Compound; Symmetry; Case; expt.; Method; Remark; Result
trigonal B2AlP2Sb; P3m1, No. 156; -; -; PET-OMAD-S (machine-learned potential); without LO-TO splitting; maximum zone-center phonon frequency (no LO-TO splitting) 706 cm^-1
tetragonal SnInAu; P4/nmm, No. 129; -; -; SevenNet-0 (machine-learned potential); -; "G_VRH 5.68 GPa; Young's modulus E in the Hill approximation 16.41 GPa; elastic stiffness c11 56.48 GPa; elastic stiffness c12 46.29 GPa; elastic stiffness c13 41.77 GPa; elastic stiffness c33 61.32 GPa"
cubic ordered La3Al0.5In0.5N; Fm-3m, No. 225; -; -; DFT (PBEsol); -; "mean density of states in a window of roughly ±0.4 eV centred on E_F 0.580 states/eV per atom; G_VRH 45.43 GPa; Young's modulus E in the Hill approximation 112.5 GPa; highest phonon frequency at q = 0 for the cell used in the calculation 350.2 cm^-1; ΔH_mix relative to La3InN (Pm-3m) and La3AlN (Pm-3m) 0.584 meV per atom; Poisson's ratio from the Hill-averaged bulk and shear moduli 0.239"
tetragonal Cu3Ni; P4/mmm, No. 123; -; -; DFT (PBEsol); -; enthalpy of formation 0.01 eV atom⁻¹
4H-Ag; P63/mmc, No. 194; -; Ag (Fm-3m): band gap 0 eV (a metal, no gap); DFT (r2SCAN); -; theoretical VBM–CBM gap 0.00 eV
Al; Fm-3m; +1.6% biaxial strain in the (111) plane; -; DFT (r2SCAN); -; "resistivity–mean free path product in the basal plane 5.212 10⁻¹⁶ Ω m²; ρλ figure of merit for c-axis transport 5.473 10⁻¹⁶ Ω m²; strain energy E_s 4.261 meV per atom; direction-averaged in-plane stress σ_ip (positive for tension) 2.614 GPa"
wurtzite AlP; -; -; AlP (F-43m): density 2.42 g/cm³; DFT (PBEsol); -; "mass density 2.355 g/cm³; average nearest-neighbor distance 2.365 angstrom; length of lattice vector a 3.859 angstrom; length of lattice vector c 6.337 angstrom; average nearest-neighbor distance at the 4-coordinate P site 2.367 angstrom"
tetragonal W2TaMo; P4/mmm, No. 123; -; -; DFT (PBEsol); -; "mass density 16.75 g/cm³; average nearest-neighbor distance 2.748 angstrom; length of lattice vector a 4.486 angstrom; length of lattice vector c 3.174 angstrom; average nearest-neighbor distance at the 8-coordinate Mo site 2.748 angstrom"
YZnSn; P63mc; on the lattice of YAuSn; -; DFT (PBEsol); -; "mean density of states in a window of roughly ±0.2 eV centred on E_F 0.483 states/eV per atom; directionally averaged bare plasma frequency 4.158 eV; ab-plane unscreened plasma frequency 3.863 eV; unscreened plasma frequency along c 4.693 eV; orientationally averaged ρλ figure of merit 16.51 10⁻¹⁶ Ω m²; resistivity–mean free path product in the basal plane 19.39 10⁻¹⁶ Ω m²"
cubic AlAs; -; uniaxial strain ∥ [110]: -1.5%; unstrained AlAs (F-43m): shear modulus 44 GPa, Young's modulus 116 GPa, Poisson's ratio 0.27; DFT (PBEsol); -; "G_VRH 39.59 GPa; Young's modulus E in the Hill approximation 100.9 GPa; strain energy E_s 1.763 meV per atom; axial stress under uniaxial loading (tensile positive) -1.633 GPa; Poisson's ratio from the Hill-averaged bulk and shear moduli 0.275"
tetragonal YPS4; I-4, No. 82; same cell size and shape as InPS4; -; PET-OMat-S+D3(BJ) (machine-learned potential); -; "elastic stiffness c11 49.78 GPa; elastic stiffness c12 32.89 GPa; elastic stiffness c13 30.78 GPa; elastic stiffness c33 19.31 GPa; elastic stiffness c44 -2.57 GPa"
A15 V3Ge; -; -; formation enthalpy -0.3659 eV/atom (cubic, 298 K); DFT (PBEsol); -; enthalpy of formation -0.39 eV atom⁻¹
hexagonal Al3BN4; P63mc, No. 186; -; -; HSE06@PBE; -; theoretical VBM–CBM gap 4.80 eV
ZrTiN2; P4/mmm; -; -; DFT (r2SCAN); -; mean density of states in a window of roughly ±0.4 eV centred on E_F 0.413 states/eV per atom
trigonal VZr2N3; P-3m1, No. 164; -; -; DFT (r2SCAN); doubtful; "resistivity–mean free path product in the basal plane 7.847 10⁻¹⁶ Ω m²; ρλ figure of merit for c-axis transport 10.65 10⁻¹⁶ Ω m²; Poisson's ratio from the Hill-averaged bulk and shear moduli 0.262; polycrystalline longitudinal sound velocity 8.231 km s⁻¹; shear sound speed (polycrystalline) 4.677 km s⁻¹; Debye temperature Θ_D from the average sound velocity 697.7 K"
L21 GaCu2Sc; -; -; -; PET-OMAD-S (machine-learned potential); -; bulk modulus 109 GPa
hexagonal AuLaGe; P63mc, No. 186; uniaxial strain ∥ [0001]: -0.8%; unstrained AuLaGe (P63mc): volume 23.45 Å³/atom (diffraction); DFT (r2SCAN); -; volume 23.8 Å^3/atom
rhombohedral CuAl; R-3m, No. 166; -; "CuAl (C2/m): resistivity 8.7 μΩ cm (295 K); CuAl (body-centered orthorhombic): resistivity 11.4 μΩ cm"; DFT (r2SCAN); -; "phonon-limited basal-plane resistivity at 300 K 5.308 μΩ-cm; e-ph resistivity at 300 K (I ∥ c) 6.094 μΩ-cm; λ_ep 0.308; electron MFP at 300 K 15.90 nm"
trigonal GaInScN3; P3m1, No. 156; ε_biax = +0.75% in the (0001) plane; -; DFT (PBEsol); -; "length of lattice vector a 3.187 angstrom; length of lattice vector c 7.599 angstrom; mass density 6.745 g/cm³; average nearest-neighbor distance 2.212 angstrom; shortest bond length from Ga to its first coordination sphere 2.176 angstrom; longest Ga–neighbour distance in the first coordination sphere 2.185 angstrom"
cubic In2IrLi; Fm-3m, No. 225; -; -; rev-vdW-DF2; -; bulk modulus 105 GPa
CdCSe3; R-3c; -; -; DFT (PBEsol); -; bulk modulus 46 GPa
ThCr2Si2-type Pd2LaAs2; -; -; -; PET-OMAD-S (machine-learned potential); -; enthalpy of formation -0.93 eV atom⁻¹
rhombohedral Ba2N; R-3m, No. 166; -; -; DFT (r2SCAN); -; "resistivity–mean free path product in the basal plane 24.36 10⁻¹⁶ Ω m²; ρλ figure of merit for c-axis transport 103.9 10⁻¹⁶ Ω m²"
B2 AuMg; -; -; volume 17.31 Å³/atom (diffraction); DFT (r2SCAN); -; volume 17.5 Å^3/atom